Task: estimate the HSE06 result for AuLaO2 (P63/mmc).
Answer: computed smallest valence-to-conduction band separation at the same k-point 3.87 eV, computed Eg^SOC 3.49 eV, mass density 7.90 g cm⁻³ and decomposition energy (negative if stable) 25 meV per atom

Q: What does r²SCAN+rVV10 give for CdI2-type rhodium ditelluride?
A: The formation enthalpy is -0.44 eV/atom.

Q: What does r²SCAN+rVV10 give for the (0001) facet of CuBiTe2 (P3m1)?
A: The surface formation energy is 0.27 J/m^2.

Q: What does r2SCAN give for Ga (elemental gallium) (Cmce)?
A: The average volume per atom is 19.2 Å³ per atom.
Experimentally, Ga (Cmce) has a volume of 19.47 Å³/atom (diffraction).

Task: estimate the HSE06, as a correction to r²SCAN+rVV10 result for the (312) surface of CdBe4Te5 (I-4) (against: water).
Answer: HSE06 ionisation potential (IP) 5.63 eV and HSE06 electron affinity 2.88 eV

Task: estimate the RPA, on RPBE's structures result for the (001) facet of Ni4CaP3 (P4/mmm).
Answer: RPA adsorption energy of CO -0.33 eV

Task: estimate the r2SCAN result for the (010) surface of ScTi4N5 (Immm) (remark: on (010), with the saddle 0.45 eV below the gas).
Answer: energy barrier for dissociating gaseous H2O on the surface (r²SCAN) 0.00 eV

Task: estimate the r2SCAN result for the (311) facet of OsReHf2 (Fm-3m).
Answer: surface formation energy 2.76 J/m^2